Calculated properties

Task: estimate the MS-PBEl result for wurtzite BAs in P63mc.
Answer: V/N 14 Å³ per atom
In the lab, BAs (F-43m) shows a volume of 13.63 Å³/atom (diffraction).

Q: What does DFT (r2SCAN) give for MnReGa2Si2 in Imma?
A: The V/N is 13 Å³ per atom.

Task: estimate the DFT (PBEsol) result for Al2 Hf1 Zn3 in #123.
Answer: V/N 16 Å³ per atom

Q: What does DFT (PBEsol) give for Cu1 Mo1 Ni1 Ti3 in #139 ((110) in-plane biaxial strain of -1%)?
A: The V/N is 14 Å³ per atom.

Q: What does DFT (LDA) give for Mg3Nb2O8 in C2/m?
A: The V/N is 11 Å³ per atom.

Q: What does SCAN+rVV10 give for Mo1 Te4 Zr1 in #59?
A: The V/N is 28 Å³ per atom.

Task: estimate the MACE-MPA-0 (machine-learned potential) result for Co1 Ga2 in #123 ((110) in-plane biaxial strain of +1%).
Answer: V/N 15 Å³ per atom

Q: What does SevenNet-l3i5 (machine-learned potential) give for Ca2 N2 S1 in #15 (+0.8% axial strain in the [010] direction)?
A: The V/N is 18 Å³ per atom.